PBE+D3(BJ) predicts that a (110) surface slab of AlAs (thickness t ≈ 14 Å) has an ionisation energy of 5.29 eV.
PBE+D3(BJ) predicts that Al5Ga3Te2Se3S3 (P3m1) has a computed band gap of 0.57 eV.
LDA predicts that a vanadium-for-tin substitution (next to 3 S and 3 Se) in Sn2S3Se (No. 156) (1/8 substitution) (remark: doubtful) has a cell spin magnetic moment of 0.000 Bohr magnetons and a largest single-site spin moment (m_max) of 0.000 Bohr magnetons.
PET-OMat-S (machine-learned potential) predicts that In8AlGaP2As8 (No. 6) has a ΔH_f of -0.25 eV atom⁻¹.
r2SCAN+SOC gives Pt8S4SbSe11 (No. 156) an electronic DOS in a window of about ±0.4 eV centered on the Fermi energy of 0.216 states/eV per atom.
PBE predicts that Ga substituting for Cd in Na2CdPb (F-43m) (1 in 8) has an electronic DOS in a window of about ±0.4 eV centered on the Fermi energy of 0.246 states/eV per atom.
PBEsol predicts that Ge3Si11 (Cm) has a length of lattice vector a of 27.65 Å, a lattice parameter b of 3.876 Å and a unit cell dimension c of 5.476 Å.
PBEsol gives neutral Ti_Si (10-fold site) in HfTiSi4 (No. 22) (36-atom supercell, referenced to the pure elements) a formation energy of 1.05 eV.
optB86b-vdW predicts that Si2CGe (No. 160) has an electronic DOS in a window of about ±0.2 eV centered on the Fermi energy of 0.226 states/eV per atom and a Fermi velocity averaged over the Fermi surface of 6.917 10⁵ m/s.
PBE predicts that the (110) surface of Fe2PtPd (Pmmm) (8.8 Å film) has an average nearest-neighbor distance ⟨d_NN⟩ of 2.630 Å, a film thickness measured between the outermost atomic centers of 6.625 Å and a smallest interatomic separation of 2.611 Å.
PBE predicts that SnCSi6 (No. 160) has a length of lattice vector a of 7.522 Å and a unit cell dimension c of 9.338 Å.
PBE+D3(BJ) predicts that neutral S_Se (next to 3 Mo) in WMo3S6Se2 (No. 156) (simulation box of 36 atoms) has an average outward breathing displacement of the defect's nearest neighbours of -0.030 Å and a maximum host-atom displacement of 0.031 Å.
PBEsol predicts that CoNi4Al5 (No. 123) has a volume per atom of 11.6 Å³/atom.
PBEsol gives neutral Sc_Al (5-fold site) in ScAl3O6 (No. 164) (simulation box of 40 atoms) an average outward breathing displacement of the defect's nearest neighbours of 0.123 Å and a maximum host-atom displacement of 0.132 Å.
PBEsol gives Nb_Ta in TaN (No. 187) (biaxial ε_∥ = -2.4% on (0001), doping level 1/18) a length of lattice vector a of 2.854 Å, a unit cell dimension c of 2.898 Å, an average distance from the impurity site to the 6 nearest atoms of 2.203 Å and an atomic volume change ΔΩ/Ω_0 of -0.016 %.
PBE gives a neutral Si vacancy in Li2CdSiGe2 (R3m) (24-atom cell) an electronic DOS in a window of about ±0.4 eV centered on the Fermi energy of 0.235 states/eV per atom.
As measured, SiO2 (phase not stated) has an electron affinity of 0.9 eV. r2SCAN+D4 gives the (110) surface of β-cristobalite SiO2 (No. 122) (7.1-Å-thick slab) an E_vac − E_CBM of 4.04 eV.
As measured, LiF (Fm-3m) has a band gap of 14.2 eV. PBE predicts that LiF has a computed direct band gap of 9.229 eV.
Experimentally, ZrCo2Sn (Fm-3m) has a saturation moment per atom of 0.41 μB. PBEsol gives L21 ZrCo2Sn a magnetic moment per atom of 0.50 μB/atom.
PBE predicts that the (11-20) surface of HfTaN2 (No. 187) (6.0-Å-thick slab) (remark: doubtful: it includes the strain energy of another functional's geometry) has a surface energy σ of 2.38 J/m².
PBE predicts that the (11-20) surface of GaAlAsSb (R3m) (10.6 Å film) has an ionisation energy of 4.83 eV.
PBE predicts that Zr substituting for Ta (3-fold site) in Ta2NbN3 (P-6) (25% Zr) has an electronic DOS in a window of about ±0.4 eV centered on the Fermi energy of 0.139 states/eV per atom.
LDA gives neutral V_Pd in LaPdGa3 (No. 119) (simulation box of 25 atoms) an average outward breathing displacement of the defect's nearest neighbours of -0.012 Å and a maximum host-atom displacement of 0.237 Å.
PBE predicts that Na4MgTe2Br2 (No. 139) has a ΔH_f of -1.10 eV atom⁻¹.
r2SCAN predicts that the (010) surface of Mg2CdZnO4 (No. 38) (16.0-Å-thick slab) has an ionisation energy of 5.82 eV.
r2SCAN predicts that a (100) surface slab of Al2Cu (~13 Å thick, outermost Cu replaced by Ir) has a computed band gap of 0.00 eV.
SevenNet-0+D3(BJ) (machine-learned potential) gives CdInAlO4 (No. 160) a volume per atom of 12.5 Å³/atom.
PBE+D4 gives neutral In_Te in In3GaTeSe3 (No. 156) (simulation box of 32 atoms) (remark: doubtful: the moment doesn't fit the electron count, so bands are partly filled on this k-mesh) a cell spin magnetic moment of 0.546 Bohr magnetons and a largest single-site spin moment (m_max) of 0.203 Bohr magnetons.
revPBE predicts that the (11-20) surface of AuAgI2 (R3m) (6.8 Å film) (remark: doubtful: the cells may differ in a second way, such as a distortion that only some of them made, so their differences needn't come from the stated change) has an E_vac − E_CBM of 3.61 eV.
HSE06 predicts that an ultrathin sheet of GeSSe (No. 156) (1 ML) (remark: doubtful) has an ionisation energy of 6.42 eV.
PBEsol gives the (110) surface of V2N (I41/amd) (7.0 Å film) an electronic DOS in a window of about ±0.2 eV centered on the Fermi energy of 0.947 states/eV per atom.
PBEsol gives HfTi3O8 (C222) a length of lattice vector a of 5.396 Å, a lattice parameter b of 9.851 Å and a unit cell dimension c of 5.403 Å.